Bi2Se2IBr (space group Pm) by r2SCAN+D3(BJ) (remark: without LO-TO splitting) -> highest Γ-point phonon frequency 180 1/cm
nickel monoboride (space group Cmcm), +3% shear strain between [010] and [100] by MACE-MPA-0 (machine-learned potential) (remark: without LO-TO splitting) -> highest Γ-point phonon frequency 694 1/cm
Tl5CuY (space group P4/mmm), on the lattice of YCuIn5 by HSEsol (remark: without LO-TO splitting) -> highest Γ-point phonon frequency 165 1/cm
Ga5AlP3As3 (space group P3m1) by PET-MAD-S 1.6 (machine-learned potential) (remark: without LO-TO splitting) -> highest Γ-point phonon frequency 445 1/cm
wurtzite ZnO (space group P63mc), -0.8% biaxial strain in the (11-20) plane by PBEsol (remark: without LO-TO splitting) -> highest Γ-point phonon frequency 538 1/cm [experiment: unstrained ZnO (P63mc): highest zone-centre phonon = 551.7 cm⁻¹ (single crystal, 10 K, inelastic neutron scattering)]
rhombohedral bismuth ferrite, +1% biaxial strain in the (10-10) plane by r²SCAN (remark: without LO-TO splitting) -> highest Γ-point phonon frequency 627 1/cm [experiment: unstrained BiFeO3 (R3c): highest zone-centre phonon = 598.84 cm⁻¹ (E mode, highest Raman-active mode)]
ZnMnSi (space group I4/mmm) by PBEsol (remark: without LO-TO splitting) -> highest Γ-point phonon frequency 449 1/cm
B4PAs2Sb (space group Pmm2) by r²SCAN (remark: without LO-TO splitting) -> highest Γ-point phonon frequency 760 1/cm
GaIrRuHf (space group F-43m) by LDA (remark: without LO-TO splitting) -> highest Γ-point phonon frequency 209 1/cm
In3GaCu2 (space group P-4m2) by HSE06 (remark: without LO-TO splitting) -> highest Γ-point phonon frequency 186 1/cm
PbBeN2 (space group I-42d) by MACE-MPA-0 (machine-learned potential) (remark: without LO-TO splitting) -> highest Γ-point phonon frequency 595 1/cm
Cs2PbZn2O4 (space group C2/m) by PBEsol (remark: without LO-TO splitting) -> highest Γ-point phonon frequency 475 1/cm
GaAgZr2 (space group Pmm2) by PBEsol (remark: without LO-TO splitting) -> highest Γ-point phonon frequency 214 1/cm
Ruddlesden–Popper cesium tetrachlorocadmate by r²SCAN (remark: without LO-TO splitting) -> highest Γ-point phonon frequency 235 1/cm
rock-salt HfN (space group Fm-3m), +1.8% shear strain between [110] and [001] by r²SCAN (remark: without LO-TO splitting) -> highest Γ-point phonon frequency 494 1/cm
ZnAg2Sc3 (space group P4/mmm) by r²SCAN (remark: without LO-TO splitting) -> highest Γ-point phonon frequency 209 1/cm
AgAlTi2 (space group P4/mmm) by PBEsol (remark: without LO-TO splitting) -> highest Γ-point phonon frequency 319 1/cm
rock-salt calcium oxide, -1.6% uniaxial strain along [110] by r2SCAN+D3(BJ) (remark: without LO-TO splitting) -> highest Γ-point phonon frequency 309 1/cm [experiment: unstrained CaO (Fm-3m): highest zone-centre phonon = 311 cm⁻¹]
PbSi2Ge3 (space group P3m1), on the lattice of SnSi2Ge3 by PET-OMAD-S (machine-learned potential) (remark: without LO-TO splitting) -> highest Γ-point phonon frequency 380 1/cm
SnScCu (space group P63mc) by HSE06 (remark: without LO-TO splitting) -> highest Γ-point phonon frequency 258 1/cm
HgMg3Te4 (space group P-43m) by BLYP (remark: without LO-TO splitting) -> highest Γ-point phonon frequency 244 1/cm
In5Mg3Pt4 (space group P-43m) by r²SCAN (remark: without LO-TO splitting) -> highest Γ-point phonon frequency 239 1/cm
H3SBr (space group R3m), -1.5% uniaxial strain along [1-100] by PET-OMat-S+D3(BJ) (machine-learned potential) (remark: without LO-TO splitting) -> highest Γ-point phonon frequency 2095 1/cm
SrCsSb (space group P4/nmm) by PET-OMat-S+D3(BJ) (machine-learned potential) (remark: without LO-TO splitting) -> highest Γ-point phonon frequency 137 1/cm